Simulation summary

RuBaP (#129); hybrid DFT (HSE06); volume per atom 27.1 A^3/atom
Ca<sub>3</sub>LaSrBa (#139); hybrid DFT (HSE06); volume per atom 48.4 A^3/atom
BiBaKI<sub>6</sub> (#149); DFT (r2SCAN); volume per atom 51.3 A^3/atom
BaLaAu2Sn2 (P-3m1); DFT (r2SCAN); volume per atom 28.9 A^3/atom
RuPSe (P21/c); DFT (r2SCAN); volume per atom 16.4 A^3/atom
Mo<sub>3</sub>Ti (#71); PET-MAD-S 1.6 (machine-learned potential); volume per atom 15.8 A^3/atom
wurtzite CdO (P63mc); HISS; volume per atom 16.0 A^3/atom [experimental value: CdO (Fm-3m): volume = 12.94 Å³/atom (diffraction)]
Cu<sub>2</sub>Zr<sub>3</sub> (#139); EAM (force field); volume per atom 17.8 A^3/atom
MoWSi4 (Cmmm); PET-MAD-S 1.6 (machine-learned potential); volume per atom 13.3 A^3/atom
B<sub>6</sub>P (#166), external pressure of 15 GPa; PET-MAD-S 1.6 (machine-learned potential); volume per atom 8.1 A^3/atom
SnGaAl<sub>3</sub>As<sub>2</sub>Se (#8); DFT (PBEsol); volume per atom 24.7 A^3/atom
VTlOBr<sub>3</sub>Cl (#1); rVV10; volume per atom 25.1 A^3/atom
Zn<sub>2</sub>Au (#12); hybrid DFT (HSE06); volume per atom 15.7 A^3/atom
AlTi<sub>2</sub>LaC (#123); DFT (r2SCAN); volume per atom 19.0 A^3/atom
Lu<sub>2</sub>SiO<sub>5</sub> (#15); DFT (r2SCAN); volume per atom 11.1 A^3/atom [experimental value: Lu2SiO5 (P21/c): volume = 12.04 Å³/atom (diffraction)]
Zn<sub>5</sub>CdSTe<sub>4</sub>Se (#8); Stillinger-Weber (force field); volume per atom 26.8 A^3/atom
AuPtAg<sub>10</sub> (#69); EAM (force field); volume per atom 16.6 A^3/atom
Ba<sub>2</sub>SH<sub>2</sub> (#139); SCAN; volume per atom 22.8 A^3/atom
NaSbSe2 (R-3m); hybrid DFT (HSE06); volume per atom 25.8 A^3/atom
Cu4Fe2SiGeS8 (Pm); DFT (r2SCAN); volume per atom 18.2 A^3/atom
AgNiPt<sub>8</sub> (#10); DFT (PBEsol); volume per atom 14.8 A^3/atom
Ga<sub>4</sub>InMgS<sub>8</sub> (#216), uniaxially strained by -2% along [111]; hybrid DFT (HSE06); volume per atom 19.9 A^3/atom
RbMg4P2As (P4/mmm); PBEsol+D3(BJ); volume per atom 23.3 A^3/atom
Ca2BiSbO6 (R-3); MACE-MPA-0 (machine-learned potential); volume per atom 14.5 A^3/atom
InSb (#63), under biaxial strain of +3.6% in the (010) plane; DFT (PBEsol); volume per atom 28.4 A^3/atom [experimental value: unstrained InSb (F-43m): volume = 33.85 Å³/atom (diffraction)]
BiMoBaO<sub>6</sub> (#149); SevenNet-l3i5 (machine-learned potential); volume per atom 17.6 A^3/atom
Cu<sub>3</sub>W (#25); EAM (force field); volume per atom 13.4 A^3/atom
ordered LaAgZn<sub>0.5</sub>Hg<sub>0.5</sub>Ga<sub>2</sub> (#21); PET-OMat-S (machine-learned potential); volume per atom 21.5 A^3/atom
Cu<sub>3</sub>Hf<sub>2</sub>Sc (#123); TM (remark: doubtful: the cell isn't fully relaxed); volume per atom 16.5 A^3/atom
AlAgSe<sub>2</sub> (#166); optB88-vdW; volume per atom 23.6 A^3/atom [experimental value: AlAgSe2 (I-42d): volume = 23.83 Å³/atom (diffraction)]
ordered PbS<sub>0.5</sub>Se<sub>0.5</sub> (#12); DFT (PBEsol); volume per atom 27.0 A^3/atom
Au<sub>2</sub>Se (#164); SevenNet-0 (machine-learned potential); volume per atom 20.8 A^3/atom